DFT results

Compound	Symmetry	Case	Method	Remark	Result	expt.
GaAl3O6	Pm	-	HSE06@PBE	-	calculated smallest direct gap 5.101 eV	GaAl3O6 (alloy, R-3c): band gap = 7.88 eV (film, XPS energy-loss onset)
TaNbAsP	Imm2	-1.2% biaxial strain in the (010) plane	DFT (PBEsol)	-	lattice constant a 3.306 Å; lattice constant b 3.444 Å; lattice constant c 11.30 Å; density 9.800 g/cm³; mean distance to the nearest neighbour 2.526 Å; shortest distance from P to its first shell of neighbours 2.494 Å	-
SnSiO4	P2	-3% uniaxial strain along [010]	DFT (PBE)	doubtful	hole mass (harmonic mean over directions) 5.910 m_e	-
HfZr2GeO8	Amm2	-	MACE-MPA-0 (machine-learned potential)	-	formation energy -3.01 eV/atom	-
Si2CGe	P3m1	-	DFT (PBE)	-	volume 15.5 Å³/atom	-
Ti3MoRuCo	P4mm	+1% biaxial strain in the (001) plane, other dimensions held	RPBE	-	density of states within about 0.2 eV of the Fermi level 0.767 states/eV per atom; spin polarisation near the Fermi level -1.83 %; largest spin moment on one atom 0.686 μB	-
MgZnO2	Cmmm	-	rigid-ion Morse (force field)	without LO-TO splitting	highest zone-center phonon frequency 702 cm-1	-
Ni6SbTe2	I4mm	+1.12% shear strain between [001] and [100]	DFT (PBEsol)	-	calculated band gap 0.00 eV	-
ZrReS4	P-6m2	on the lattice of MoReS4	PBE+D3(BJ)	-	calculated band gap 0.00 eV	-
Pb2GeSn	R3m	-	PW91	-	density of states within about 0.2 eV of the Fermi level 0.277 states/eV per atom	-
CdHgBr2I2	P-4m2	-3% biaxial strain in the (001) plane	PBE+D3(BJ)	-	lattice constant a 4.186 Å; lattice constant c 12.33 Å; density 5.586 g/cm³; mean distance to the nearest neighbour 2.733 Å; shortest distance from Cd to its first shell of neighbours 2.797 Å; longest distance from Cd to its first shell of neighbours 2.797 Å	-
wurtzite CdS	P63mc	-	DFT (PBE)	-	volume 26.2 Å³/atom	volume = 25.12 Å³/atom (diffraction)